DFT results

1. cesium magnesium hydride Cs₂MgH₄ in I4/mmm, #139: HSE06 ρ 3.527 g/cm3, avg. NN distance rNN 2.316 Å, unit cell dimension a 4.302 Å, c-axis lattice parameter 14.96 Å, average nearest-neighbor distance at the 6-coordinate Mg site 2.081 Å; vs measured: a = 4.326, c = 14.76 Å (X-ray and neutron powder diffraction at ambient conditions)
2. calcium lutetium tin oxide CaLu₂SnO₆ in R3, #146: r2SCAN ρ 7.457 g/cm3, avg. NN distance rNN 2.126 Å, unit cell dimension a 5.601 Å, c-axis lattice parameter 14.87 Å, average nearest-neighbor distance at the 6-coordinate Lu site 2.244 Å
3. Li₃Nb₃Fe₂OsSn₃ in Imm2, #44: HSE06 ρ 9.082 g/cm3, avg. NN distance rNN 2.634 Å, unit cell dimension a 4.354 Å, b-axis lattice constant 13.04 Å, c-axis lattice parameter 6.168 Å, mean Fe–neighbor distance (8 nearest neighbors) 2.643 Å
4. Li₂YScSe₃S in Pm, #6: r2SCAN ρ 4.071 g/cm3, avg. NN distance rNN 2.706 Å, unit cell dimension a 6.781 Å, b-axis lattice constant 3.920 Å, c-axis lattice parameter 6.809 Å, β angle of the conventional unit cell 110.1 °